## 3R-tungsten disulfide in #160, free-standing 2D crystal, 3 layers
HSE06 results
remark: doubtful
electron affinity: 3.70 eV

## diphosphorus triselenide (P2Se3) in #14, free-standing 2D crystal, 1 layer
PBE+D3(BJ) results
electron affinity: 3.64 eV

## SnSSe, neutral S-on-Sn antisite (next to 2 S and 4 Se) in a sheet, 36-atom cell
HSE06@PBE results
electron affinity: 5.14 eV

## zinc telluride (ZnTe), (10-10) slab, about 7 Å thick
PBE results
electron affinity: 3.24 eV

## BiSbTe3 in #10, free-standing 2D crystal, 2 layers
optB88-vdW results
electron affinity: 4.41 eV

## Ga3PAsSb in P3m1, (11-20) surface, 6.2 Å film
PBE results
electron affinity: 4.63 eV

## B1 lead telluride(001) slab, 19.3 Å film
PBEsol results
electron affinity: 3.73 eV
measured: PbTe (cubic, Fm-3m): electron affinity 4.6 eV (298 K)

## Te5Se(100) slab in #3, 11.6 Å film
PBE+D3 results
electron affinity: 4.64 eV

## wurtzite gallium arsenide(11-20) slab in #186, 4.1 Å film
PBE results
electron affinity: 3.69 eV
measured: GaAs (cubic, F-43m): electron affinity 4.07 eV

## zirconia (ZrO2) in #29, (100)-oriented surface, 8.0 Å film
PBE results
electron affinity: 3.42 eV
measured: ZrO2 (phase not stated): electron affinity 2.5 eV

## layered α-lithium aluminate(11-20) slab, 4.2 Å film
PBE results
electron affinity: 2.80 eV

## 2H-molybdenum ditelluride, free-standing 2D crystal, 1 layer
LDA results
electron affinity: 4.04 eV
measured: MoTe2 (P63/mmc): electron affinity 4.14 eV (film, 5.6 nm, UPS valence edge combined with the Tauc gap)